* CuFeZr2O6 (R3, rhombohedral): LDA+U (remark: doubtful) electron effective mass 6.15 mₑ
* B2 CoFe, uniaxial [111] strain of +3%, laterally clamped: DFT-PBEsol mean nearest-neighbor separation 2.432 Å, min. Fe–1NN distance 2.432 Å, distance from iron to the furthest atom in its first coordination sphere 2.497 Å
* Na2Zn3Te4 (P-43m, cubic), biaxial ε_∥ = +0.5%, (111) plane: DFT (LDA) atomic volume 28.5 A^3/atom
* CsI (Fm-3m): DFT-PBEsol (remark: without LO-TO splitting) highest phonon wavenumber at q = 0 (without LO–TO splitting) 62 1/cm [lab value: CsI (Pm-3m): highest zone-centre phonon 63.71 cm⁻¹ (measured phonon dispersion)]
* cubic strontium titanate (Pm-3m, cubic), under biaxial strain of +2% in the (001) plane, other dimensions fixed: PET-MAD-S 1.6 (machine-learned potential) energy relative to the unstrained structure 11.92 meV atom⁻¹, average in-plane stress (tensile positive) 7.623 GPa
* TaSbO5 (Pm, monoclinic), under biaxial strain of +1.6% in the (100) plane, other dimensions fixed: DFT (LDA) calculated direct band gap 1.710 eV
* Ta5NbN6 (Cm, monoclinic), biaxial ε_∥ = -0.5%, (010) plane: DFT-r2SCAN lattice parameter along the a axis 10.38 Å, unit-cell edge length b 5.837 Å, lattice constant c 5.189 Å, ρ 13.20 g/cm3, mean nearest-neighbor separation 2.077 Å, min. Ta–1NN distance 2.034 Å
* HfPtS4 (P2/m), +1.5% biaxial strain in the (100) plane, other dimensions held: LAK calculated band-gap energy 1.03 eV
* WMo3 (P2/m, monoclinic): DFT-PBEsol min. Mo–1NN distance 2.709 Å, distance from molybdenum to the furthest atom in its first coordination sphere 2.717 Å
* Ga6P2AsSb3 (Pmm2, orthorhombic), fixed In6P2AsSb3 cell: PET-OMAD-S (machine-learned potential) Hill shear modulus 24.86 GPa, Hill Young's modulus E_H 52.08 GPa, ν_VRH 0.048, isotropic aggregate V_P 3.524 km s⁻¹, shear sound speed (polycrystalline) 2.429 km s⁻¹, elastic Debye temperature θ_D 252.6 K
* Mn6IrPd (P-6m2), -0.8% uniaxial strain along [0001]: DFT-r2SCAN near-Fermi-level density of states (DOS, window half-width ≈ 0.2 eV) 0.738 states/eV per atom
* CdV2As2O10 (Fdd2, orthorhombic): DFT-r2SCAN maximum spin magnetic moment on a single atom 1.070 μB
* ZrMoSe3Te (P3m1), -1.6% biaxial strain in the (0001) plane: optB88-vdW atomic volume 24.4 A^3/atom
* AlN (aluminum nitride) (F-43m, cubic): PBE0 calculated direct band gap 6.034 eV [lab value: AlN (F-43m): smallest direct gap 5.93 eV (film, spectroscopic ellipsometry)]
* HgCdS2 (P3m1, trigonal): Stillinger-Weber (force field) single-crystal elastic constant C44 29.37 GPa
* Mg4Se3S (Pm-3m), +1.2% shear strain between [001] and [110]: rev-vdW-DF2 calculated direct band gap 1.921 eV
* PbWSe4 (I41/a): r2SCAN+rVV10 bulk modulus 36 GPa
* CuGaSeTe (I212121, orthorhombic), biaxial ε_∥ = +2%, (001) plane: HSE06+D3(BJ)-ATM calculated direct band gap 1.217 eV [lab value: CuGaSeTe (I-42d): band gap 1.4 eV (film, optical transmittance and reflectance)]
* Al3P2As (P3m1, trigonal), fixed Ga3P2As cell: DFT-PBEsol mean nearest-neighbor separation 2.370 Å, average Al-site bond length (4 nearest neighbors) 2.386 Å
* YScGa4N6 (Cm, monoclinic): GW (G0W0@PBEsol) calculated band-gap energy 3.56 eV
* CuPt-type InGaP2: DFT (LDA) atomic volume 22.3 A^3/atom
* BaPbTi2O6 (P4mm, tetragonal): DFT-PBE (remark: doubtful: it relaxed to a cell whose proportions differ from the given one's by over 8%) E_f -2.71 eV atom⁻¹
* L12-ordered Au3Ag: DFT-PBEsol (remark: doubtful) near-Fermi-level density of states (DOS, window half-width ≈ 0.2 eV) 0.263 states/eV per atom, Fermi velocity averaged over the Fermi surface 10.03 10⁵ m/s
* Sr2HfTiO6 (Fm-3m): DFT (LDA) (remark: doubtful: it includes the strain energy of another functional's geometry) E_f -3.59 eV atom⁻¹
* W4S7Se (Cm, monoclinic): PBE+D3(BJ) E_f -0.90 eV atom⁻¹
* SnSi7C8 (Cm, monoclinic), under uniaxial strain of -4.5% in the [001] direction: GLLB-SC calculated band-gap energy 2.51 eV
* CuPt-ordered In2PAs (R3m): DFT-PBEsol atomic volume 26.8 A^3/atom
* FeCr2S2Se2 (C2/m, monoclinic): vdW-DF-C09 near-Fermi-level density of states (DOS, window half-width ≈ 0.2 eV) 0.555 states/eV per atom, spin polarisation in the vicinity of the Fermi level 82.33 %, maximum spin magnetic moment on a single atom 2.991 μB
* TaMoP2Cl2 (P-6m2, hexagonal), at 4 GPa: vdW-DF atomic volume 18.3 A^3/atom
* IrCo3GeSi3 (R3), at 6 GPa: DFT-PBEsol (V − V_0)/V_0 -2.373 %
* AgPO3 (silver metaphosphate) (Fd-3m, cubic): DFT-PBE atomic volume 10.0 A^3/atom [lab value: AgPO3 (P21/c): volume 13.11 Å³/atom (diffraction)]
* GeSi5N8 (Pm, monoclinic), +1.12% shear deformation between [001] and [010]: DFT-PBE hole conductivity effective mass (directional harmonic mean) 1.103 mₑ, energy relative to the unstrained structure 0.402 meV atom⁻¹, shear stress 1.027 GPa